Computed values

compound	symmetry	case	theory	V/N [Å^3/atom]	lab value
AgPt3	Pmmm	-	r2SCAN	16	AgPt3 (Pm-3m): volume 14.83 Å³/atom (diffraction)
HgCu₂GeSe₂Te₂	Fmm2, No. 42	(010) in-plane biaxial strain of -0.8%	HSE06	26	-
AgAuCaSi₂	F222, No. 22	-	HSE06	19	-
ordered ScTe₀.₅S₀.₅	R3m, No. 160	(112̄0) in-plane biaxial strain of +2%	PBEsol	21	-
ordered Mg₀.₅Zn₀.₂₅Cd₀.₂₅Se	Cm, No. 8	-	HSE06	26	-
Ag₂CsF₃	Immm, No. 71	-	r2SCAN	19	-
Zn₅Cu₃	Cmmm, No. 65	-	r2SCAN	13	-
CuNbO3	C2/m	+1.5% biaxial strain in the (100) plane	PET-MAD-S 1.6 (machine-learned potential)	14	unstrained CuNbO3 (C2/m): volume 13.54 Å³/atom (diffraction)
ordered CuIn₀.₅Ga₀.₅Se₀.₅Te₁.₅	P1, No. 1	at 6 GPa	rev-vdW-DF2	26	-
K₄H₄TeSSe₂	Cm, No. 8	-	optB88-vdW	26	-
ZrCdAg₂Te₄	I4̄2m, No. 121	-	PET-OMat-S (machine-learned potential)	35	-
PtSn₂HfS₈	C2/m, No. 12	-	r2SCAN	23	-
Cd₄PbTeSe₄	Cm, No. 8	-	PBEsol	31	-
Ni₂Pt₃	C2/m, No. 12	-	HSE06	14	-
Al₂Ni₂Ba	C2/m, No. 12	-	PBEsol	20	-
ordered ZnS₀.₅Te₀.₅	P3m1, No. 156	-	HISS	24	-
NaGeO₆I	P312, No. 149	-	PBE0	13	-
ordered Mg₀.₅Zn₀.₅S₀.₂₅Se₀.₇₅	Pmm2, No. 25	-	PET-MAD-S 1.6 (machine-learned potential)	24	-
A15 Mo₃Ge	Pm3̄n, No. 223	-	r2SCAN	15	-
Zn₃NaKO₄	Cm, No. 8	-	r2SCAN	13	-
C11b MoGe₂	-	-3.6% strain applied along the [100] axis	rSCAN	15	unstrained MoGe2 (Pnma): volume 15.65 Å³/atom (diffraction)
Sn₂CaS₃	I4/mmm, No. 139	-	PET-OMat-S (machine-learned potential)	25	-
In4Bi3P	P-43m	-	PET-OMAD-S (machine-learned potential)	34	-
ZrO2	P42/nmc	+2% uniaxial strain along [001]	MS-B86bl	12	unstrained ZrO2 (P42/nmc): volume 11.16 Å³/atom (diffraction)
tetra-auricupride (CuAu)	-	+1% strain applied along the [110] axis	rVV10+SOC	15	unstrained CuAu (P4/mmm): volume 14.39 Å³/atom (diffraction)
AuLaSO₂	P2₁, No. 4	-	HSE06	20	-
ordered Si₀.₅Sn₀.₁₂₅Ge₀.₃₇₅	P1, No. 1	-	HSE06	23	-
4H-SiC	P6₃mc, No. 186	at 5 GPa	MS0	10	SiC (R3m) at ambient pressure: volume 10.35 Å³/atom (diffraction)
Zn₂HgCd₃Te₅Se	Cm, No. 8	-	r2SCAN	32	-
Pd2Ni3In3	P-62m	-	SOGGA11	17	-
Mg₄P₂O	I4/mmm, No. 139	-	PBEsol	15	-
V5Fe	Cmmm	-	HSE06	12	-